Calculated properties

Q: What does GGA-PBEsol give for Sc8AsP3Te4 (space group R-3m, rhombohedral)?
A: The N(E) within ~0.4 eV of EF is 0.417 states/eV per atom, the Hill shear modulus is 54.63 GPa, the aggregate Young's modulus Y (VRH) is 134.8 GPa, the c11 is 153.7 GPa, the c12 is 41.76 GPa and the c13 is 56.95 GPa.

Q: What does r²SCAN give for CaGe2O5 (space group P-1, triclinic)?
A: The average volume per atom is 11.4 Å3/atom.
Measurements on it find a volume of 11.35 Å³/atom (diffraction).

Q: What does r²SCAN give for MgGaB4 (space group Immm, orthorhombic)?
A: The density is 4.070 g/cm³, the mean nearest-neighbor separation is 1.989 Å, the a-axis lattice constant is 3.073 Å, the b is 5.266 Å, the c-axis lattice parameter is 6.921 Å and the mean distance d_avg of the 12 nearest atoms from the Mg site is 2.464 Å.

Q: What does GGA-PBEsol give for In2PbMnCl6 (space group R-3)?
A: The electron effective mass m* is 0.91 m_0.